We ran rev-vdW-DF2 on an ordered monolayer of the carboxylic acid C12H22O2 (R-COOH → RCOO* + H*, R = undec-10-enyl, H* on a surface anion) on bare (0001)-oriented α-Al2O3 substrate (Γ = 5.11 molecules nm⁻², 1/cell) (remark: this kind of calculation missed its lab check) and found that its coating thickness t (highest atom of the surface before coating to highest atom of the monolayer, H ignored) is 15.0 Å.

We ran rev-vdW-DF2 on r2SCAN+rVV10 geometries on one Li atom on suspended single-layer h-BN with a 21.8° tilt GB made of 5-7 rings, N-N bonded (remark: the same calculation in r2SCAN+rVV10 missed its lab check) and found that its E_sheet + E_free atom − E_sheet+atom at the most stable site is 1.00 eV, its penetration transition-state energy vs. free atom is 1.23 eV, its energy at the most stable site relative to an adatom on the pristine sheet is -0.83 eV and its energy at the top of the pass-through path measured from the adatom state on the pristine monolayer is 1.41 eV.

When W on Ti's site in amorphous TiN (mean over sites) is calculated with PBEsol on r2SCAN geometries (remark: not checked against measurements; a learned potential made the glass), the energy of substitution with W and Ti chemical potentials taken from the bulk elements is 2.49 eV.

When an In atom (bonded to 5 O; 2.58 Å from the defect) at interstitial H (charge +1; as a hydroxyl; nearest metals In at 2.6 Å, In at 2.6 Å, In at 2.7 Å, Ga at 2.8 Å and Ga at 2.8 Å) in low-density amorphous InGaZnO4 (5.53 g/cm³) is calculated with r²SCAN (remark: such values missed their lab check, which had only other elements; a learned potential made the glass; includes a lasting rearrangement of the glass), the C_Q(¹¹⁵In) is 323 MHz and the η (EFG) is 0.11.

We ran r2SCAN ΔSCF on r2SCAN+rVV10 geometries on a surface Ta atom (bonded to 4 N, and to N of the adsorbate; 0.5 Å below the adsorbate-free surface's top heavy atom) beside intact adsorbed HfCp(NMe2)3 on bare, distorted (100) surface of cubic TaN (adsorption density 0.65 nm⁻²) (remark: its lab check passed, but had no case like this; the thin slab distorts; the surface is metastable, as it has a lower form; the slab is probably too thin, so it may be 0.4 eV off; its calibration, in a metal, may not carry over; a bond of the surface opens) and found that its Ta 4f7/2 core-level binding energy relative to EF (calibrated against one experimental peak) is 23.39 eV.

We ran r²SCAN on the Al-N pair (Al on Ir's site and interstitial N) in cubic Ir (iridium) (space group Fm-3m) (4.22 Å pair in a 108-site cell, 1 host atom common to both first shells, N–Ir coordination number 4) (remark: not checked against measurements; the interaction reaches far, so further shells and periodic images may matter) and found that its Eb (positive if bound) is 0.087 eV.

When randomly placed O atoms on C sites in cubic TaC (tantalum carbide) (space group Fm-3m) (defect-to-lattice-site ratio 5.8:100, corresponding to 12% of the carbon positions) is calculated with PBEsol, the density of states at the Fermi level is 0.33 states/(eV atom).

We ran r2SCAN on HSE06 geometries on Si incorporated on the Zr sublattice (Si_Zr) in monoclinic zirconia (charge +1, spin 1/2, about C1 symmetry, nucleus: O with 2 Zr at 2.08 to 2.12 Å and 1 O at 2.38 Å, with the most spin) (remark: in a test radical the isotropic part was over 25% off the all-electron value) and found that its isotropic hyperfine parameter a for ¹⁷O is -89.1 MHz and its anisotropic ¹⁷O hyperfine coupling constant b (A∥ = a + 2b) is -115 MHz.

We ran r2SCAN ΔSCF on r2SCAN+rVV10 geometries on a surface Si atom (bonded to H, 2 Si and 4 Ti; level with the adsorbate-free surface's top heavy atom) beside adsorbed atomic H on bare C54-TiSi2(001) (coverage 0.64 per nm²) (remark: its lab check passed, but had no case like this; the thin slab distorts; the surface is metastable, as it has a lower form) and found that its Si 2p3/2 core-level binding energy relative to EF (calibrated against one experimental peak) is 99.49 eV, its Si 2p3/2 BE shift from the substrate signal is 0.51 eV, its Si 2p3/2 initial-state shift vs. the substrate line is 0.59 eV and its Si 2p3/2 XPS shift due to final-state effects, measured from the substrate's own peak is -0.08 eV.

We ran r2SCAN+rVV10 on wurtzite AlN co-doped with Zn (8.33% of cation sites) and Si (8.33% of cation sites) ((0001) film, +1% biaxial strain, one Al40Zn4Si4N48 SQS) and found that its crystal volume per cation-sublattice site is 21.06 Å^3, its c/a ratio is 1.584, its internal parameter u averaged over the cell is 0.3834 and its mean of the two in-plane normal stresses (positive in tension) is 4.5 GPa.

We ran r2SCAN with HSE06 band edges on As at an interstitial site (As_i) in normal spinel magnesium aluminate (best-case growth conditions for incorporation, μ_As = 0 eV with the elemental standard state as zero) (remark: a lower state may be missing; an unsure finite-size correction; not checked against measurements) and found that its formation energy at the VBM for charge state +5 is -5.74 eV, its formation energy at the VBM for charge state +4 is -3.39 eV and its formation energy at the VBM for charge state +3 is -2.22 eV.

When Sb on Cd's site in zinc-blende CdS (space group F-43m) is calculated with DD-RSH-CAM (remark: a charge may not be stable), the (2+/3+) CTL above the VBM is 0.78 eV, the (2+/3+) CTL below the CBM is 1.90 eV, the (1+/2+) CTL above the VBM is 0.91 eV and the (1+/2+) CTL below the CBM is 1.77 eV.

We ran LAK + Landauer transport on the S-doped bcc Mo Σ75 (3 -4 0)/(2 -11 10) 52.2° asymmetric GB (lowest-energy decoration found, 5.37 solute atoms per nm²) (remark: the same calculation in r2SCAN missed its lab check on pure metals' clean boundaries; the solute changed the boundary's structure; a lower structure may exist) and found that its solute contribution to the specific grain boundary resistance is 0.308 fΩ m², its RA product is 1.31 fΩ m², its mean probability of electron backscattering into the (3 -4 0) grain for incidence from that grain is 60.1 %, its mean probability of electron backscattering into the (2 -11 10) grain for incidence from that grain is 59.4 % and its Landauer conductance divided by cross-sectional area is 0.4573 ×10¹⁵ S/m².

When NP-LaPtSn (b is the shortest and c the longest lattice vector) is calculated with r²SCAN, the unit-cell parameter a is 7.631 Å, the lattice constant b is 4.695 Å and the c is 8.099 Å. Experiment gives it a = 7.559, b = 4.66, c = 8.05 Å (diffraction, on the paper's own axes).

We ran B2GP-PLYP-D3(BJ)//ωB97X-D3(BJ) on the gas-phase ion-pair dissociation e⁻ + GaCl(OH2) → Ga(OH2)⁺ + Cl⁻ + e⁻ (remark: not checked against measurements) and found that its thermochemical threshold Eth(0 K) is 6.41 eV.

When the electron-induced loss of a singly charged chlorine cation from gas-phase GaHFCl leaving neutral GaHF and 2 free electrons is calculated with PBE0-D3(BJ)//ωB97X-D3(BJ) (remark: not checked against measurements), the thermochemical threshold Eth(0 K) is 17.25 eV.

When wurtzite AlN with Er on 33.3% of the cation sites (stress-free, one quasi-random Al32Er16N48 cell, uniform polarization reversal through the layered hexagonal structure) is calculated with HSE06 on r2SCAN+rVV10 geometries (remark: not checked against measurements), the ferroelectric switching barrier is 201.0 meV per formula unit.

We ran ωB97M-V//r2SCAN+rVV10 on the reaction O-H* + SiMe3(NEt2) → O-SiMe3* + HNEt2 (SiMe3(NEt2) = (diethylamino)trimethylsilane) on methylated amorphous SiO2 (a model of SiOCH), with 2.8 Si-CH3 and 1.4 OH per nm² (1.45 nm² cell) (remark: r2SCAN+rVV10 missed its lab check on barriers; one patch of a glass that a learned potential made; the slab may have a lower form) and found that its transition-state energy relative to the adsorbed state is 0.43 eV and its transition-state level, with the zero of energy at the separated reactants is -0.46 eV.

When the metathesis reaction Ni(CH2CHCH2)2 + AlH3 → NiH(CH2CHCH2) + AlH2(CH2CHCH2) in the gas phase is calculated with ωB97M-V//ωB97X-D3(BJ), the Eckart transmission coefficient for the highest-energy transition state at 100 °C is 1, the Eckart transmission coefficient for the highest-energy transition state at 200 °C is 1, the Eckart transmission coefficient for the highest-energy transition state at 300 °C is 1 and the Eckart transmission coefficient for the highest-energy transition state at 400 °C is 1.

When dissociation of surface-bound cyclo[CH(SiCl3)CHCHCHCH] into cyclo[CH(SiCl2)CHCHCHCH]* and Cl* on Mo3Si(110) terminated by Si is calculated with harmonic transition-state theory on RPBE//rev-vdW-DF2 (remark: DFT didn't follow the whole path; the reactant is unbound in this method, so this means little), the log10 k_fwd (s⁻¹) at 200 °C is 7.1, the log10 k_fwd (s⁻¹) at 300 °C is 8.2 and the log10 k_fwd (s⁻¹) at 400 °C is 9.0.

We ran r2SCAN+rVV10 on the etch step (*N)2SiF2 + HCl(g) → (*N)SiClF2 + *NH (HCl breaking the Si-N back bond; once the site has reacted with 1 HF; the site also has a dative bond to *NH) on a-Si3N4 with 4.3 NH2/nm² and 4.3 NH/nm² (at the Si that starts bonded to F at 1.64, F at 1.68, N at 1.86, N at 1.96 and N at 1.97 Å, whose 1.86 Å bond breaks, 1.16 nm² cell) (remark: its edge-sharing tetrahedra may be unusually reactive; one patch of a glass that a learned potential made; one site of one small amorphous model; other bonds change too; the surface is metastable, as it has a lower form) and found that its Δμz per cell (surface with adsorbed products − initial surface, z pointing out of the surface) is 0.15 e Å.

We ran r2SCAN with HSE06 band edges on Al at an interstitial site (Al_i) in ZnSe (zinc selenide) (remark: a lower state may be missing; the guest may have taken a host atom's site; such peaks were too low in GaN) and found that its vertical emission energy for radiative hole capture by the +1 state is 0.77 eV.

When an isolated Mo adatom on Ti(0001) is calculated with transition-state theory on RPBE with PBEsol's prefactor (remark: the same calculation in r2SCAN+rVV10 missed its lab check on barriers; functionals disagree on its spin; only a scale, as the barrier is under 3 kT), the rate constant k_hop(400 °C) per path, easiest direction is 1.3e+11 s⁻¹.

We ran PBEsol ΔSCF on r2SCAN+rVV10 geometries on a surface Ni atom (bonded to 4 Si, and to As of the adsorbate; 0.2 Å above the adsorbate-free surface's top heavy atom) beside intact adsorbed AsH3 on clean NiSi(010) (Pnma setting, b the shortest axis) (adsorption density 0.89 nm⁻²) (remark: its lab check passed, but had no case like this; the thin slab distorts; the surface is metastable, as it has a lower form; its calibration, in a metal, may not carry over; at best metastable, as a reacted form is lower) and found that its Ni 2p3/2 core-level binding energy relative to EF (calibrated against one experimental peak) is 853.14 eV.

We ran r²SCAN on an H atom (neighbours Zn at 1.74 Å (which has 4 O); nearest O at 2.26 and 2.46 Å) at interstitial H (charge 0; as H on metal; nearest metals Zn at 1.7 Å, In at 2.5 Å, Zn at 3.1 Å, In at 3.1 Å and In at 3.3 Å) in amorphous indium gallium zinc oxide with an atomic ratio of In:Ga:Zn = 5:1:6 (remark: a learned potential made the glass; the structure isn't a minimum in HSE06; this form is never the stable one in HSE06) and found that its ¹H isotropic hyperfine coupling constant is 811 MHz, its principal hyperfine parameter Aii of ¹H (smallest in magnitude) is 808 MHz, its intermediate-magnitude principal value of the ¹H hyperfine tensor is 810 MHz and its ¹H HFCC (largest-magnitude principal component) is 814 MHz.

We ran optB88-vdW//r2SCAN+rVV10 on the reaction BuSH → SBu* + H* (by S-H scission; BuSH = butanethiol) on amorphous HfO2 with a surface F density of 6.7 nm⁻² (1.19 nm² periodic slab model) (remark: not checked against measurements; one patch of a glass that a learned potential made; the slab has a lower form) and found that its reaction energy with the products still adsorbed, referenced to the separated reactants is -0.53 eV.

We ran transition-state theory on HSE06-D3(BJ)//r2SCAN+rVV10 on the reaction SiH3CH3(g) → SiH2CH3* + H* (dissociative adsorption) at the two atoms of one dimer (bare Si and bare Si) on clean Si(001)-2×1, with one As atom in the nearest like top site that isn't bonded to the site (2.36 nm² cell) (remark: r2SCAN+rVV10 missed its lab check on barriers) and found that its log10 of the rate coefficient in s⁻¹ for crossing the barrier out of the adsorbed state at 800 °C is 10.9 and its log10 of the rate coefficient in s⁻¹ for crossing the barrier out of the adsorbed state at 1000 °C is 11.1.

When the reaction Ge-H* + SiMe3(NMe2) → Ge-SiMe3* + HNMe2 (SiMe3(NMe2) = (dimethylamino)trimethylsilane) on 2×1-reconstructed Ge(100) with both atoms of each dimer terminated by one H apiece (1.28 nm² surface unit cell, gas-phase pressure of 10 Pa) is calculated with transition-state theory on ωB97M-V//r2SCAN+rVV10 (remark: r2SCAN+rVV10 missed its lab check on sticking probabilities), the log10 of the net rate per site in s⁻¹ at 150 °C, ignoring competing reactions is -9.6, the log10 of the net rate per site in s⁻¹ at 250 °C, ignoring competing reactions is -8.1, the log10 of the net rate per site in s⁻¹ at 350 °C, ignoring competing reactions is -7.1 and the log10 of the net rate per site in s⁻¹ at 450 °C, ignoring competing reactions is -6.3.

When a free-standing 0.37 nm thick (101) film of tetragonal CuAl2 (copper dialuminide) (space group I4/mcm) (6 atomic planes, Al termination top and bottom, bulk-truncated d12(Al–Cu) = 0.34 Å, 300 K, I ∥ [010]) is calculated with RPBE on rescaled r2SCAN geometries (remark: not checked against measurements), the G_ball/W is 4.11 G₀/nm, the G_ballistic/A is 0.834 ×10¹⁵ S/m², the ratio of ballistic conductance per cross-sectional area to that of the bulk is 0.885 and the conductivity ratio σ/σ_bulk assuming equal, constant relaxation times is 0.555.

When wurtzite ZnO with Mg on 66.7% of the cation sites ((0001) film at -1% biaxial strain, one quasi-random Mg32Zn16O48 cell, uniform polarization reversal through the layered hexagonal structure) is calculated with r2SCAN+rVV10 (remark: not checked against measurements), the ferroelectric switching barrier is 198.8 meV per formula unit and the energy of the polarization-reversed state with respect to the starting state, for a fixed dopant arrangement is -0.2 meV per formula unit.

When AlMe2Cl adsorbed on bare tetragonal SrTiO3(001), TiO2-ended (associative (non-dissociative) adsorption at 0.83 nm⁻²) is calculated with r2SCAN+rVV10 (remark: partly dissociated, with a bond stretched by over 18%; the real surface's reconstruction is left out; at best metastable, as a reacted form is lower in r2SCAN+rVV10), the adsorption-induced deformation energy of the surface is 2.36 eV, the adsorbate distortion energy is 3.40 eV, the interaction energy (E_int) of the distorted fragments, adsorbate and surface is -8.61 eV and the nonlocal vdW term of the adsorption energy is -0.50 eV.

When the gas-phase ligand exchange MoH2Cp2 + Al(CH3)2Cl → MoHCp2Cl + AlH(CH3)2 is calculated with ωB97M-V//ωB97X-D3(BJ) (remark: not checked against measurements; the saddle lies below the separated products), the 298 K activation enthalpy for the singlet channel measured from the separated-reactant asymptote is 90.1 kJ/mol.